First-principles data

GGA-PBEsol run on ordered SnSe0.5Te0.5 (#123) finished: lowest zone-center optical phonon frequency (negative if imaginary) = -50.17 cm⁻¹
rev-vdW-DF2 run on SnGe2SeTe2 (#156) finished: enthalpy of formation = -0.22 eV atom⁻¹
r²SCAN+rVV10 run on ordered W0.5Mo0.5Te2 (#187) finished: elastic modulus C33 = 43.81 GPa, elastic modulus C44 = 18.79 GPa, Poisson's ratio (Hill) = 0.194
MEAM (force field) run on fcc platinum, 3 GPa finished: cell volume per atom = 14.9 A^3/atom [experiment: Pt (Fm-3m) at ambient pressure: volume = 15.09 Å³/atom (diffraction)]
GGA-PBE run on TiMo3Fe8 (#156), uniaxially strained by -1.5% along [0001], zero transverse strain finished: electronic DOS in a window of about ±0.4 eV centered on the Fermi energy = 1.351 states/eV per atom
HSE06@PBE run on TaNbO5 (#25) finished: calculated bandgap energy = 3.50 eV
GGA-PBEsol run on HfZr2N3 (#164), biaxially strained by -2% in the (0001) plane finished: lattice parameter a = 3.137 Å, c-axis lattice parameter = 8.011 Å, crystal density = 9.802 g/cm^3, avg. NN distance rNN = 2.234 Å, minimum first-shell distance around N = 2.219 Å, maximum distance from N to its first-shell neighbors = 2.282 Å
PET-OMAD-S (machine-learned potential) run on Rb3Sb2Cl9 (#150) finished: enthalpy of formation = -1.42 eV atom⁻¹
GGA-PBE run on PtNiAl2 (#31) finished: maximum distance from Al to its first-shell neighbors = 2.962 Å
PBEsol0 run on In6SbAs2P3 (#157), +2% equibiaxial strain in (0001), other strain components zero finished: calculated Eg (direct) = 0.543 eV
GGA-PBEsol run on ordered CdSe0.5Te0.5 (#156), 8 GPa finished: calculated Eg (direct) = 0.295 eV
HSE06+D3(BJ) run on Sr2ZrSnO6 (#225) finished: calculated Eg (direct) = 5.902 eV
GGA-PBE run on Hf4Ta2CN5 (#164) (remark: doubtful: it includes the strain energy of another functional's geometry) finished: enthalpy of formation = -1.30 eV atom⁻¹
GGA-PBEsol run on ordered W0.6Mo0.4 (#69), biaxially strained by -3% in the (001) plane finished: cell volume per atom = 15.0 A^3/atom
PET-OMAD-S (machine-learned potential) run on bct tin (#139) finished: cell volume per atom = 26.1 A^3/atom [experiment: volume = 29.51 Å³/atom (diffraction)]
MACE-MPA-0 (machine-learned potential) run on HfZr2NbO8 (#82), uniaxially strained by -1% along [001] finished: strain energy Es = 1.064 meV/atom, uniaxial stress (tension positive) = -3.014 GPa
optB88-vdW run on GeSi11 (#25) (remark: doubtful) finished: electron effective mass m* = 0.27 m0
GGA-PBE run on KCuZrS3 (Cmcm) finished: lattice parameter a = 3.767 Å, lattice parameter b = 14.35 Å, c-axis lattice parameter = 9.825 Å, crystal density = 3.628 g/cm^3, avg. NN distance rNN = 2.505 Å [experiment: a = 3.73, b = 13.915, c = 9.754 Å (single crystal, 113 K, single-crystal X-ray diffraction, on the paper's own axes)]
SevenNet-0 (machine-learned potential) run on In2AlP2As (#156) finished: Voigt–Reuss–Hill shear modulus = 22.12 GPa, VRH-averaged elastic modulus E = 58.47 GPa, elastic modulus C11 = 93.91 GPa, elastic modulus C12 = 42.63 GPa, elastic modulus C13 = 34.19 GPa, elastic modulus C33 = 83.59 GPa
GGA-PBEsol run on SnVS4, 2D slab finished: work function φ = 5.94 eV
DFT-LDA run on 1T-hafnium diselenide (#164), uniaxially strained by -0.8% along [11-20] finished: cell volume per atom = 23.1 A^3/atom
DFT-LDA run on HCoO2 (#63) finished: crystal density = 5.235 g/cm^3, avg. NN distance rNN = 1.538 Å, lattice parameter a = 2.809 Å, lattice parameter b = 11.22 Å, c-axis lattice parameter = 3.703 Å, Co-site bond length averaged over the 6 nearest neighbours = 1.878 Å [experiment: HCoO2 (R-3m): density = 4.6 g/cm³]
GGA-PBEsol run on Fe6CoPd (#38), +1.5% shear deformation between [100] and [010] finished: magnetic moment per atom = 2.24 μ_B/atom
GGA-PBEsol run on Sn2CdZnO4 (#123) finished: lowest zone-center optical phonon frequency (negative if imaginary) = -289.9 cm⁻¹
DFT-LDA run on Co6Cu (R-3m) finished: electronic DOS in a window of about ±0.2 eV centered on the Fermi energy = 1.071 states/eV per atom, degree of spin polarisation around EF = -64.31 %, highest spin magnetic moment among all atomic sites = 1.553 μ_B
r²SCAN run on zinc-blende mercury oxide (remark: without LO-TO splitting) finished: ω_max(Γ) = 189 cm⁻¹
GGA-PBEsol run on PbRuO3 (#221), 2.5 GPa finished: cell volume per atom = 12.0 A^3/atom
GGA-PBEsol run on Ga2AlP3 (#119) finished: bulk elastic modulus = 86 GPa
HSE run on ordered Al0.5In0.5Sb (#46) (remark: doubtful: it includes the strain energy of another functional's geometry) finished: E − E(P-4m2 ordering) = 4.337 meV/atom
SevenNet-l3i5 (machine-learned potential) run on CoNiAl (#107) (remark: doubtful: it relaxed to a cell whose proportions differ from the given one's by over 8%) finished: Voigt–Reuss–Hill shear modulus = 65.96 GPa, VRH-averaged elastic modulus E = 175.5 GPa, elastic modulus C11 = 250.5 GPa, elastic modulus C12 = 121.2 GPa, elastic modulus C13 = 153.7 GPa, elastic modulus C33 = 195.2 GPa
GGA-PBE run on Li16Nb2N8O (#148), biaxially strained by -1.6% in the (0001) plane finished: strain energy Es = 2.671 meV/atom, avg. in-plane stress (+ = tension) = -2.550 GPa
GGA-PBE run on HfZrNbN3 (#44) finished: cell volume per atom = 11.5 A^3/atom